Simulation summary

mohite (dicopper tin trisulfide), S-site I (I_S) (site 3 of 3), 1 in 18
functional: PBE0
calculated maximum gap around the Fermi energy: 0.273 eV
calculated energy gap between occupied and unoccupied states: 0.000 eV

tetragonal ordered CdS0.5Se0.5 [No. 115], neutral S-site vacancy (V_S), 32-atom cell
functional: HSE06 hybrid DFT
calculated maximum gap around the Fermi energy: 1.824 eV
calculated energy gap between occupied and unoccupied states: 1.824 eV

monoclinic ordered AlP0.125As0.625Sb0.25 [No. 6], neutral Al-site vacancy (V_Al) (site 8 of 8), 48-atom cell
functional: HSE06 hybrid DFT
remark: doubtful: a missing or small moment may come from starting with too little spin, or none
calculated maximum gap around the Fermi energy: 1.362 eV
calculated energy gap between occupied and unoccupied states: 0.000 eV

monoclinic BiSr4Br5 [No. 12]
functional: evGW0@r²SCAN
calculated maximum gap around the Fermi energy: 2.597 eV
calculated energy gap between occupied and unoccupied states: 2.597 eV

ramsdellite-type titanium dioxide
functional: WC
calculated maximum gap around the Fermi energy: 2.561 eV
calculated energy gap between occupied and unoccupied states: 2.561 eV
observed: TiO2 (phase not stated): band gap 3.0 eV (bulk)

tetragonal CrRb2H5 [No. 123], neutral Rb-site vacancy (V_Rb), 32-atom cell
functional: HSE06 hybrid DFT
remark: not the ground state
calculated maximum gap around the Fermi energy: 2.465 eV
calculated energy gap between occupied and unoccupied states: 0.000 eV
total magnetic moment per cell: 11 μB
maximum local spin moment: 2.328 μB

monoclinic Mg3S2Se [No. 9], neutral Mg-site vacancy (V_Mg) (site 3 of 3), 48-atom cell
functional: DFT (PBEsol)
remark: doubtful: the cell isn't fully relaxed
calculated maximum gap around the Fermi energy: 2.377 eV
calculated energy gap between occupied and unoccupied states: 0.000 eV

monoclinic SnCd2Br6 [No. 12], neutral Sn-site vacancy (V_Sn), 36-atom cell
functional: HSE06+D3(BJ)
remark: doubtful
calculated maximum gap around the Fermi energy: 1.538 eV

rhombohedral BiCaBaBr [No. 166], neutral Ca-site vacancy (V_Ca), 32-atom cell
functional: HSE06 hybrid DFT
calculated maximum gap around the Fermi energy: 1.455 eV
calculated energy gap between occupied and unoccupied states: 0.248 eV
total magnetic moment per cell: 2 μB
maximum local spin moment: 0.308 μB

tetragonal ordered Cd0.25Hg0.25Zn0.5S [No. 111], neutral Cd-site vacancy (V_Cd), 32-atom cell
functional: DSH
remark: doubtful: a hybrid seldom loses a moment, so this one has probably kept a false state from its start
calculated maximum gap around the Fermi energy: 2.025 eV
calculated energy gap between occupied and unoccupied states: 0.000 eV
total magnetic moment per cell: 0.000 μB
maximum local spin moment: 0.000 μB

SrMgSi [Pnma]
functional: HISS
calculated maximum gap around the Fermi energy: 0.494 eV
calculated energy gap between occupied and unoccupied states: 0.494 eV

hexagonal Rh3La7 [No. 186]
functional: PBE0
remark: doubtful
calculated maximum gap around the Fermi energy: 0.614 eV
calculated energy gap between occupied and unoccupied states: 0.614 eV
observed: band gap 0 eV (D10_2, a metal, no gap)

Rb2LiLuCl6 [Fm-3m], neutral Lu vacancy, 40-atom cell
functional: RS-DDH
calculated maximum gap around the Fermi energy: 3.148 eV
total magnetic moment per cell: 1 μB
maximum local spin moment: 0.273 μB

monoclinic BiBa2SbO6, Bi-site Ge (Ge_Bi), 1 in 4
functional: GAM
calculated maximum gap around the Fermi energy: 0.915 eV
calculated energy gap between occupied and unoccupied states: 0.000 eV

rhombohedral Ni5Ba6O15 [No. 155], Ni-site Co (Co_Ni) (site 2 of 3), 1 in 5
functional: optB88-vdW
calculated maximum gap around the Fermi energy: 0.353 eV
calculated energy gap between occupied and unoccupied states: 0.000 eV

wurtzite-derived beryllium silicon nitride, Be-site Ir (Ir_Be), 1 in 8
functional: HISS
calculated maximum gap around the Fermi energy: 2.745 eV
calculated energy gap between occupied and unoccupied states: 2.745 eV
total magnetic moment per cell: 3 μB
maximum local spin moment: 1.536 μB

orthorhombic Ga2In5P5As2 [No. 44], As-site Te (Te_As) (next to 4 In), 1 in 4
functional: HSE06 hybrid DFT
remark: doubtful: the k-mesh, or the interpolation on it, may be too coarse
calculated maximum gap around the Fermi energy: 0.977 eV

monoclinic gallium diiodide (GaI2) [No. 5], neutral Ga-site vacancy (V_Ga) (4-fold site), 48-atom cell
functional: HSE06 hybrid DFT
calculated maximum gap around the Fermi energy: 1.061 eV
calculated energy gap between occupied and unoccupied states: 1.061 eV
total magnetic moment per cell: 1 μB
maximum local spin moment: 0.314 μB

Rb3AuBr2 [I4/mmm]
functional: DD-r²SCANH
calculated maximum gap around the Fermi energy: 4.949 eV
calculated energy gap between occupied and unoccupied states: 4.949 eV

hexagonal yttrium fluoroselenide (YSeF) [No. 187]
functional: HISS
calculated maximum gap around the Fermi energy: 2.741 eV
calculated energy gap between occupied and unoccupied states: 2.741 eV

monoclinic Al2Ga5As6Sb [No. 8], neutral Sb on the As site (Sb_As) (site 6 of 6), 42-atom cell
functional: HSE12
calculated maximum gap around the Fermi energy: 0.992 eV
calculated energy gap between occupied and unoccupied states: 0.992 eV

orthorhombic NbTa2K3O9 [No. 65], neutral Ta-site vacancy (V_Ta), 30-atom cell
functional: WC
calculated maximum gap around the Fermi energy: 2.270 eV
calculated energy gap between occupied and unoccupied states: 0.000 eV

orthorhombic Au4FBr3 [No. 35], Au-site Pt (Pt_Au) (next to 2 Br), 1 in 16
functional: TPSSh
calculated maximum gap around the Fermi energy: 0.726 eV
maximum local spin moment: 0.348 μB

orthorhombic VPbO3Cl [No. 62]
functional: HSE06 hybrid DFT
calculated maximum gap around the Fermi energy: 3.456 eV
calculated energy gap between occupied and unoccupied states: 3.456 eV
observed: band gap 2.25 eV (powder, diffuse reflectance)